Calculated properties

r2SCAN run on cubic CeO2, -0.75% [001] uniaxial strain finished: volume = 13.3 Å³ per atom [experiment: unstrained CeO2 (Fm-3m): volume = 13.18 Å³/atom (298 K, diffraction)]
r2SCAN run on Ge (remark: without LO-TO splitting) finished: highest phonon wavenumber at q = 0 (without LO–TO splitting) = 296 cm^-1 [experiment: highest zone-centre phonon = 300.7 cm⁻¹ (diamond, single crystal, 298 K, Raman scattering)]
WC run on Zr4CN in I-4m2, constrained to the Ti4CN lattice finished: electronic density of states near the Fermi level (within about 0.2 eV) = 0.428 states/eV per atom
HSE06 run on Be2ZnHgS4 in P-42m (remark: without LO-TO splitting) finished: highest phonon wavenumber at q = 0 (without LO–TO splitting) = 547 cm^-1
HSE06 run on CaZn2Ga4 in I4/mmm finished: electronic density of states near the Fermi level (within about 0.2 eV) = 0.263 states/eV per atom
PBEsol run on VCr2 in Fd-3m finished: electronic density of states near the Fermi level (within about 0.2 eV) = 1.355 states/eV per atom
PET-OMAD-S (machine-learned potential) run on Ge2CdS2Te in P3m1 (remark: without LO-TO splitting) finished: highest phonon wavenumber at q = 0 (without LO–TO splitting) = 229 cm^-1
r2SCAN run on Y3Tl3ZrTe8 in R-3m finished: volume = 36.2 Å³ per atom